1. Cs5CuAs2 (R-3m), Ba substituting for Cs (14-fold site), 1 in 20: DD-RSH-CAM (remark: doubtful) calculated widest gap near the Fermi level 0.694 eV
2. LiAuP2 (C2/m, #12), Sb_P, 5% Sb-doped: PBE0+SOC calculated widest gap near the Fermi level 1.406 eV, calculated gap between filled and empty levels 1.406 eV
3. SrHOBr (P63mc): PBE0 calculated widest gap near the Fermi level 6.387 eV, calculated gap between filled and empty levels 6.387 eV
4. LiTaCoGa (F-43m): DFT-HSE06 calculated widest gap near the Fermi level 1.580 eV, calculated gap between filled and empty levels 1.580 eV
5. arsenic triselenide (As2Se3) (C2/m, #12), Na_As (6-fold site), 1 in every 12 substituted: TASK calculated widest gap near the Fermi level 1.228 eV, calculated gap between filled and empty levels 0.000 eV; vs measured: undoped As2Se3 (amorphous): optical gap = 1.76 eV (300 K, liquid quenched)
6. LiScAs2O7 (C2), N substituting for O (site 1 of 4), 1 in 21: HSEsol calculated widest gap near the Fermi level 2.989 eV, calculated gap between filled and empty levels 2.814 eV, net spin moment of the cell 1 μB, largest spin moment on one atom 0.666 μB
7. Rb2KCoH6 (Fm-3m, #225): DFT-HSE06 calculated widest gap near the Fermi level 4.403 eV, calculated gap between filled and empty levels 4.403 eV
8. TlSbP2S6 (P21), Se substituting for S (site 4 of 6), 1 in 24: M06-SX calculated widest gap near the Fermi level 3.029 eV, calculated gap between filled and empty levels 3.029 eV; vs measured: undoped TlSbP2S6 (P21): band gap = 2.34 eV (powder, diffuse reflectance)
9. ilmenite lithium niobate, Gd_Nb, 1 in every 8 substituted: DSH calculated widest gap near the Fermi level 6.533 eV, calculated gap between filled and empty levels 6.533 eV, net spin moment of the cell 7 μB, largest spin moment on one atom 6.886 μB; vs measured: undoped LiNbO3 (R3c): optical gap = 3.83 eV (optical absorption)
10. hexagonal LiO (P63/mmc), W substituting for Li (site 1 of 2), 6.25% W: DFT-HSE06 calculated widest gap near the Fermi level 2.817 eV, calculated gap between filled and empty levels 0.000 eV; vs measured: undoped LiO (P63/mmc): optical gap = 3.0 eV (powder, 295 K, UV/Vis diffuse reflectance)
11. Cd3SnSe4 (I-42m, #121): WC calculated widest gap near the Fermi level 0.934 eV, calculated gap between filled and empty levels 0.934 eV
12. BiSb5Se6Te3 (P1, #1), Sb_Te[0] (next to 2 Bi and 4 Sb), 30-atom supercell: HSE06+D3(BJ) calculated widest gap near the Fermi level 0.759 eV, calculated gap between filled and empty levels 0.000 eV
13. wolframite-type scandium niobate (P2/c, #13), Hf_Sc, 1 in every 4 substituted: BLYP calculated widest gap near the Fermi level 3.318 eV, calculated gap between filled and empty levels 0.000 eV; vs measured: undoped ScNbO4 (monoclinic wolframite-type, P2/c): band gap = 4.8 eV (powder, UV-vis diffuse reflectance)
14. BiInF6 (R-3, #148), V_In[0], 32-atom supercell: DFT-HSE06 calculated widest gap near the Fermi level 3.114 eV, calculated gap between filled and empty levels 1.571 eV, net spin moment of the cell 3 μB, largest spin moment on one atom 0.287 μB
15. In2Ga2PAs3 (C2, #5), V_As[0] (site 1 of 2), 32-atom supercell: DFT-HSE06 calculated widest gap near the Fermi level 1.099 eV, calculated gap between filled and empty levels 0.000 eV
16. Mg2Cd3S3Te2 (Cm, #8), V_Te[0] (next to 1 Cd and 3 Mg), 30-atom supercell: DFT-HSE06 calculated widest gap near the Fermi level 1.061 eV, calculated gap between filled and empty levels 1.061 eV
17. In2SeS (P3m1, #156), S_i[0], 36-atom supercell: HSE06+D3 calculated widest gap near the Fermi level 1.457 eV, calculated gap between filled and empty levels 1.457 eV
18. chalcopyrite magnesium silicon arsenide, Ga_Mg, 1 in every 16 substituted: DFT-r2SCAN calculated widest gap near the Fermi level 1.484 eV, calculated gap between filled and empty levels 0.000 eV; vs measured: undoped MgSiAs2 (I-42d): optical gap = 1.83 eV (at an unstated temperature)
19. PbP2O6 (P21/c, #14), V_P[0] (site 1 of 4), 72-atom supercell: WC (remark: doubtful) calculated widest gap near the Fermi level 2.028 eV
20. BaAu2SnS4 (C2221, #20), vanadium on the Sn site, 1 in every 4 substituted: DFT-HSE06 calculated widest gap near the Fermi level 1.467 eV, calculated gap between filled and empty levels 1.467 eV, net spin moment of the cell 1 μB, largest spin moment on one atom 1.047 μB
21. Rb2OsO2F4 (C2/m, #12), V_Os[0], 36-atom supercell: r²SCAN+D3(BJ)-ATM calculated widest gap near the Fermi level 0.682 eV, calculated gap between filled and empty levels 0.000 eV
22. MgCd2SeTe2 (P3m1, #156), H_i[0], 36-atom supercell: DFT-PBEsol (remark: doubtful: the moment doesn't fit the electron count, so bands are partly filled on this k-mesh) calculated widest gap near the Fermi level 0.364 eV, calculated gap between filled and empty levels 0.000 eV
23. In4Al2P5Sb (P1), As substituting for P (site 5 of 5), 1 in 10: DFT-PBEsol calculated widest gap near the Fermi level 0.468 eV, calculated gap between filled and empty levels 0.468 eV
24. silicon disulfide (SiS2) (C2, #5): DD-r²SCANH calculated widest gap near the Fermi level 4.108 eV, calculated gap between filled and empty levels 4.108 eV
25. Ba2LaRuO6 (R-3, #148): PBE0 (remark: not the ground state) calculated widest gap near the Fermi level 3.030 eV, calculated gap between filled and empty levels 3.030 eV, largest spin moment on one atom 1.911 μB; vs measured: Ba2LaRuO6 (P-1): ordered moment = 1.96 μB (powder, for Ru, neutron diffraction)
26. Cu2TeSe3 (Cc, #9): DD-RSH-CAM+SOC calculated widest gap near the Fermi level 1.008 eV, calculated gap between filled and empty levels 1.008 eV
27. AlHfNbO6 (P42nm, #102), Nb_Hf[0], 36-atom supercell: DFT-HSE06 calculated widest gap near the Fermi level 2.155 eV, calculated gap between filled and empty levels 1.549 eV, net spin moment of the cell 1 μB, largest spin moment on one atom 0.328 μB
28. Ag2HgBr2I2 (P2, #3), Hg_i[0], 28-atom supercell: GW (G0W0@HSE06) (remark: doubtful) calculated widest gap near the Fermi level 2.132 eV
29. Cs2Li4AsSb (Pmm2, #25), V_Cs[0] (16-fold site), 32-atom supercell: SOGGA calculated widest gap near the Fermi level 0.855 eV, calculated gap between filled and empty levels 0.000 eV
30. K2H6CoP2O8 (C2/m, #12), S_O (2-fold site), 1 in every 16 substituted: GAM (remark: doubtful) calculated widest gap near the Fermi level 1.531 eV
31. ClLuO4Sb2 (#123), neutral Sb antisite on the Lu site, 32-site supercell: DFT-HSE06 calculated widest gap near the Fermi level 1.781 eV, calculated gap between filled and empty levels 1.781 eV
32. GaAlB2N4 (P3m1), Pb substituting for Ga (site 2 of 2), 12.5% Pb: DFT-HSE06 (remark: doubtful) calculated widest gap near the Fermi level 1.162 eV